| Formula | Space group | System | Functional | Remark | Result | measured |
|---|---|---|---|---|---|---|
| SbVSe4 | #187 | - | PBE+D3(BJ) | - | heat of formation -0.26 eV atom⁻¹ | - |
| Si2GeSn | #160 | - | r²SCAN | doubtful: it includes the strain energy of another functional's geometry | heat of formation 0.13 eV atom⁻¹ | - |
| PbZrO3 | Amm2 | +1.5% uniaxial strain along [010], other dimensions held | HSE06@PBE | - | calculated minimum direct energy gap 3.971 eV | - |
| Ta2WCN2 | #38 | +0.8% biaxial strain in the (100) plane | PET-MAD-S 1.6 (machine-learned potential) | - | E_strained − E_unstrained 2.735 meV per atom; average of the two in-plane principal stresses (tension taken as positive) 4.881 GPa | - |
| BeGeAs2 | #160 | - | DFT-LDA | doubtful; without LO-TO splitting | maximum zone-center phonon frequency (no LO-TO splitting) 557 cm⁻¹ | - |
| La2RuTiO6 | #148 | - | PET-OMat-S (machine-learned potential) | without LO-TO splitting | maximum zone-center phonon frequency (no LO-TO splitting) 661 cm⁻¹ | - |
| CuSn2CdO4 | #6 | - | DFT-LDA | - | average Cu-site bond length (4 nearest neighbors) 1.917 Å | - |
| B2NSb | P3m1 | +2% biaxial strain in the (0001) plane | GGA-PBE | - | length of lattice vector a 3.293 Å; cell length c 5.370 Å; theoretical density 5.183 g/cm3; mean nearest-neighbor separation 1.808 Å; shortest center-to-vertex distance in the N coordination polyhedron 1.544 Å; distance from nitrogen to the furthest atom in its first coordination sphere 1.544 Å | - |
| MgBiVO5 | P21/c | +1.6% biaxial strain in the (001) plane | GGA-PBEsol | doubtful | average electron effective mass 2.87 m_e | - |
| AlWMo | Imm2 | at 16 GPa | PET-OMat-S (machine-learned potential) | - | cell volume per atom 14.7 A^3/atom | - |
| FeNiB2 | Amm2 | - | GGA-PBE | - | length of lattice vector a 2.995 Å; length of lattice vector b 2.914 Å; cell length c 7.348 Å; theoretical density 7.052 g/cm3; mean nearest-neighbor separation 1.963 Å; shortest center-to-vertex distance in the Fe coordination polyhedron 2.116 Å | - |
| CdZn4S5 | #160 | +1.5% uniaxial strain along [0001] | PBE+D3(BJ) | - | calculated minimum direct energy gap 1.571 eV | CdZn4S5 (alloy, F-43m): band gap 3.25 eV (film, 190 nm, optical absorption) |
| HfWO5 | #6 | +3% biaxial strain in the (100) plane, other dimensions held | PET-OMat-S (machine-learned potential) | - | E_strained − E_unstrained 27.32 meV per atom; average of the two in-plane principal stresses (tension taken as positive) 9.809 GPa | - |
| Sn3MgO4 | #38 | +1.6% biaxial strain in the (001) plane, other dimensions held | optB88-vdW | - | calculated band gap 1.12 eV | - |
| HfNb2TaC4 | #160 | on the lattice of HfNb2VC4 | optB88-vdW | - | density of states within about 0.2 eV of the Fermi energy 0.297 states/eV per atom | - |
| HfO2 | P42/nmc | - | r²SCAN | doubtful: it includes the strain energy of another functional's geometry | energy relative to the P21/c phase 62.87 meV per atom | - |
| Pt2Ge | P63/mmc | at 5 GPa | GGA-PBEsol | - | cell volume per atom 14.9 A^3/atom | - |
| Ga2AlAsSb2 | #44 | +4.5% shear strain between [001] and [100] | GGA-PBE | - | E_strained − E_unstrained 6.767 meV per atom; tangential stress 1.741 GPa | - |
| Cr2CN | #187 | -1.5% uniaxial strain along [0001] | RPBE | - | calculated band gap 0.00 eV | - |
| h-MgO | #194 | -0.8% biaxial strain in the (11-20) plane | PET-OMat-S (machine-learned potential) | - | cell volume per atom 11.3 A^3/atom | unstrained MgO (Fm-3m): volume 9.31 Å³/atom (296 K, diffraction) |
| orthorhombic Cu2GeSe3 | #44 | -1.5% biaxial strain in the (001) plane | PBE+D3 | - | density of states within about 0.2 eV of the Fermi energy 0.137 states/eV per atom | - |
| WTiO4 | #44 | +3.6% biaxial strain in the (001) plane | GGA-PBEsol | doubtful | E_strained − E_unstrained 25.02 meV per atom | - |
| cubic NaTaO3 | - | at 4 GPa | r2SCAN+D3(BJ)-ATM+SOC | - | cell volume per atom 12.0 A^3/atom | NaTaO3 (Pm-3m) at ambient pressure: volume 12.15 Å³/atom (diffraction) |
| Ni2Cu | #139 | - | WC | - | density of states within about 0.2 eV of the Fermi energy 1.455 states/eV per atom; average Fermi velocity 2.196 10⁵ m/s; spin polarization ratio near the Fermi energy -69.39 %; highest spin moment of any atom 0.481 Bohr magnetons | - |
| Al5AsSb4 | R3m | +2% biaxial strain in the (0001) plane, other dimensions held | GGA-PBEsol | - | E_strained − E_unstrained 8.958 meV per atom; average of the two in-plane principal stresses (tension taken as positive) 2.495 GPa | - |
| KLaCr2O6 | #123 | at 2 GPa | GGA-PBE | - | cell volume per atom 11.3 A^3/atom | - |
| NbWSi4 | C2/m | - | r²SCAN | - | density of states within about 0.2 eV of the Fermi energy 0.243 states/eV per atom | - |
| ScIn2AlO6 | #8 | -2% biaxial strain in the (010) plane | DFT-LDA | - | distance from scandium to the furthest atom in its first coordination sphere 2.166 Å; out-of-plane strain normal to (010) 1.521 % | - |
| B2 AlCo | - | - | MACE-MPA-0 (machine-learned potential) | - | cell volume per atom 11.6 A^3/atom | - |
| L12 Pt3Ga | - | - | GGA-PBE | - | density of states within about 0.2 eV of the Fermi energy 0.633 states/eV per atom; average Fermi velocity 3.535 10⁵ m/s | - |
| orthorhombic Ca2Si | Pnma | - | r²SCAN | - | cell volume per atom 27.5 A^3/atom | - |
| SnGe2Si2 | #160 | - | PET-OMAD-S (machine-learned potential) | - | heat of formation 0.09 eV atom⁻¹ | - |